Simulation summary

When Mg3Sb2 (P-3m1) is measured, the shear modulus is 15.7 GPa (resonant ultrasound spectroscopy), the Young's modulus is 41 GPa (approximate value), the longitudinal speed of sound is 3.79 km/s, the transverse speed of sound is 1.984 km/s (polycrystal, resonant ultrasound spectroscopy) and the Debye temperature is 241 K (single crystal, calorimetric, T^3 term of low-temperature heat capacity). Calculations on trimagnesium diantimonide (space group C2/m) with DFT (PBEsol) yield a shear modulus (Hill average) of 19.35 GPa, a Young's modulus (Hill average) of 50.83 GPa, a Poisson's ratio (Hill average) of 0.313, a longitudinal speed of sound in a polycrystal of 4.183 km/s, a transverse speed of sound in a polycrystal of 2.180 km/s and an elastic Debye temperature of 245.7 K.
Calculations on HfVGe<sub>2</sub> (space group P4/mmm) with r2SCAN meta-GGA (remark: not the ground state; doubtful) yield a shear modulus (Hill average) of 39.28 GPa, a Young's modulus (Hill average) of 105.5 GPa, an elastic constant C11 of 154.6 GPa, an elastic constant C12 of 124.0 GPa, an elastic constant C13 of 42.14 GPa and an elastic constant C33 of 282.4 GPa.
Calculations on Ti2MoAl5 (space group P4/mmm) with r2SCAN meta-GGA yield a shear modulus (Hill average) of 72.61 GPa, a Young's modulus (Hill average) of 183.9 GPa, an elastic constant C11 of 183.0 GPa, an elastic constant C12 of 136.0 GPa, an elastic constant C13 of 81.87 GPa and an elastic constant C33 of 216.6 GPa.
Experimentally, NbC (Fm-3m) has a shear modulus of 182 GPa and a Young's modulus of 580 GPa. With PET-MAD-S 1.6 (machine-learned potential), we obtain for niobium(IV) carbide (space group P6<sub>3</sub>/mmc) a shear modulus (Hill average) of 148.2 GPa, a Young's modulus (Hill average) of 382.6 GPa, an elastic constant C11 of 474.0 GPa, an elastic constant C12 of 180.0 GPa, an elastic constant C13 of 201.5 GPa and an elastic constant C33 of 661.7 GPa.
Calculations on GaBP<sub>2</sub> (space group R3m) (+1.8% shear deformation between [0001] and [1-100]) with DFT (PBEsol) yield a shear modulus (Hill average) of 80.50 GPa, a Young's modulus (Hill average) of 194.7 GPa, an energy relative to the unstrained cell of 1.144 meV/atom, a shear stress of 1.297 GPa and a Poisson's ratio (Hill average) of 0.210.
Calculations on ordered Ga<sub>0.5</sub>In<sub>0.5</sub>N (space group I-42d) with PET-OMAD-S (machine-learned potential) yield a shear modulus (Hill average) of 72.16 GPa, a Young's modulus (Hill average) of 187.0 GPa, an elastic constant C11 of 214.7 GPa, an elastic constant C12 of 123.4 GPa, an elastic constant C13 of 124.2 GPa and an elastic constant C33 of 201.2 GPa.
In the lab, BeNi (Pm-3m) shows a Young's modulus of 186 GPa. With PET-OMAD-S (machine-learned potential), we obtain for CsCl-type BeNi a shear modulus (Hill average) of 86.41 GPa, a Young's modulus (Hill average) of 223.1 GPa, an elastic constant C11 of 236.6 GPa, an elastic constant C12 of 148.7 GPa, an elastic constant C44 of 135.5 GPa and a Poisson's ratio (Hill average) of 0.291.
When Au (Fm-3m) at ambient pressure is measured, the shear modulus is 28 GPa (hard) and the Young's modulus is 80 GPa. When Au (fcc, Fm-3m) at ambient pressure is measured, the C11 is 186 GPa, the C12 is 157 GPa (single crystal, 298 K), the C44 is 42 GPa and the Poisson's ratio is 0.44. Calculations on gold (external pressure of 4.5 GPa) with PET-OMAD-S (machine-learned potential) yield a shear modulus (Hill average) of 22.89 GPa, a Young's modulus (Hill average) of 65.96 GPa, an elastic constant C11 of 205.0 GPa, an elastic constant C12 of 177.9 GPa, an elastic constant C44 of 32.54 GPa and a Poisson's ratio (Hill average) of 0.441.
When CdTe (F-43m) is measured, the shear modulus is 14.2 GPa, the Young's modulus is 38.4 GPa, the C11 is 53.3 GPa (single crystal, 293 K, ultrasonic), the C12 is 36.8 GPa (298 K) and the C44 is 20.4 GPa (cubic). With DFT (PBEsol), we obtain for cadmium(II) telluride a shear modulus (Hill average) of 14.03 GPa, a Young's modulus (Hill average) of 37.82 GPa, an elastic constant C11 of 52.82 GPa, an elastic constant C12 of 35.84 GPa and an elastic constant C44 of 19.64 GPa.
With PET-OMAD-S (machine-learned potential), we obtain for chalcopyrite Al<sub>0.5</sub>Ga<sub>0.5</sub>N a shear modulus (Hill average) of 106.7 GPa, a Young's modulus (Hill average) of 269.2 GPa, an elastic constant C11 of 271.7 GPa, an elastic constant C12 of 145.4 GPa, an elastic constant C13 of 145.3 GPa and an elastic constant C33 of 275.2 GPa.
Calculations on Mg4SiGe (space group P4/mmm) with DFT-LDA yield a shear modulus (Hill average) of 45.40 GPa, a Young's modulus (Hill average) of 108.0 GPa, a highest zone-centre vibration of the computed cell of 332.4 cm⁻¹, an energy of mixing from Mg2Si and Mg2Ge in the Fm-3m structure of -0.071 meV/atom, a Poisson's ratio (Hill average) of 0.190 and a longitudinal speed of sound in a polycrystal of 6.692 km/s.
Measurements on Ti (P63/mmc) find a shear modulus of 45.6 GPa (α (hcp), 293 K), a Young's modulus of 110 GPa (annealed), a C11 of 162.4 GPa (single crystal, 300 K), a C12 of 92 GPa (hcp, single crystal, 298 K), a C13 of 69 GPa (α, hexagonal close-packed, single crystal, 298 K, adiabatic) and a C33 of 181 GPa (hcp alpha, single crystal, ultrasonic). Calculations on α-titanium with PET-OMAD-S (machine-learned potential) yield a shear modulus (Hill average) of 47.74 GPa, a Young's modulus (Hill average) of 124.9 GPa, an elastic constant C11 of 174.6 GPa, an elastic constant C12 of 79.09 GPa, an elastic constant C13 of 68.93 GPa and an elastic constant C33 of 195.9 GPa.
Calculations on ordered Ga<sub>0.5</sub>Al<sub>0.5</sub>Sb (space group P-4m2) with DFT (PBEsol) yield a shear modulus (Hill average) of 30.00 GPa, a Young's modulus (Hill average) of 75.70 GPa, an elastic constant C11 of 98.54 GPa, an elastic constant C12 of 21.63 GPa and an elastic constant C13 of 38.96 GPa.
Calculations on ordered In<sub>0.5</sub>Al<sub>0.5</sub>N (space group P3m1) (-1.6% (0001) biaxial strain) with DFT (PBEsol) yield a shear modulus (Hill average) of 76.31 GPa, a Young's modulus (Hill average) of 200.1 GPa, an elastic constant C11 of 282.1 GPa, an elastic constant C12 of 124.9 GPa and an elastic constant C13 of 102.9 GPa.
With PET-OMat-S (machine-learned potential), we obtain for Mo<sub>2</sub>Al<sub>3</sub> (space group I4/mmm) a shear modulus (Hill average) of 69.19 GPa, a Young's modulus (Hill average) of 178.4 GPa, an elastic constant C11 of 191.1 GPa, an elastic constant C12 of 128.4 GPa, an elastic constant C13 of 91.30 GPa and an elastic constant C33 of 266.9 GPa.
As measured, TlCl (Pm-3m) has a shear modulus of 9.2 GPa and a Young's modulus of 25 GPa. Calculations on rock-salt thallous chloride with DFT (PBE) yield a shear modulus (Hill average) of 7.07 GPa, a Young's modulus (Hill average) of 18.77 GPa, an elastic constant C11 of 36.47 GPa, an elastic constant C12 of 8.89 GPa and an elastic constant C44 of 4.37 GPa.